Calculated properties

## ordered NiP$_{0.5}$As$_{0.5}$ in Amm2, #38
PBEsol results
volume: 13.0 Å³/atom

## diarsenic triselenide (As$_{2}$Se$_{3}$) in C2/m, #12
LDA results
volume: 22.2 Å³/atom
experiment: volume 23.13 Å³/atom (diffraction)

## CsMnSnO4 in #33
PBE+U results
volume: 20.8 Å³/atom

## anti-CdI2-type dititanium monoxide
PBEsol results
volume: 11.9 Å³/atom

## TaNb3As2P2 in Pmm2, -1.2% uniaxial strain along [001]
r2SCAN results
volume: 16.6 Å³/atom

## bcc Fe in Im-3m
PBEsol results
volume: 10.8 Å³/atom
experiment: volume 11.73 Å³/atom (diffraction)

## LaTaP$_{2}$Cl$_{2}$ in R$\bar{3}$m, #166
PET-OMat-S (machine-learned potential) results
volume: 23.2 Å³/atom

## Hf2PbSiO8 in I-4m2
MACE-MPA-0+D3(BJ) (machine-learned potential) results
volume: 12.4 Å³/atom

## FeNi$_{6}$Al in P4/mmm, #123
EAM (force field) results
volume: 11.5 Å³/atom

## Ba$_{2}$SnPbO$_{6}$ in P4/mmm, #123
MACE-MPA-0 (machine-learned potential) results
volume: 15.6 Å³/atom

## Zr2TaNb2N5 in Imm2
SevenNet-l3i5 (machine-learned potential) results
volume: 11.5 Å³/atom

## MgZn2-type W$_{2}$Ni$_{3}$Si, -1.5% [0001] uniaxial strain
r2SCAN+rVV10 results
volume: 11.8 Å³/atom

## BaSnO$_{2}$S in P4/mmm, #123, at 3 GPa
PET-OMat-S (machine-learned potential) results
volume: 18.0 Å³/atom

## wurtzite mercury(II) telluride
LDA results
volume: 32.5 Å³/atom
experiment: HgTe (F-43m): volume 33.85 Å³/atom (diffraction)

## Mn$_{3}$Co$_{3}$Pt$_{2}$ in P4mm, #99, +2.4% [110] uniaxial strain
PET-OMat-S (machine-learned potential) results
remark: not the ground state
volume: 13.3 Å³/atom

## PbSiCO in P3m1, #156
PBEsol results
volume: 17.2 Å³/atom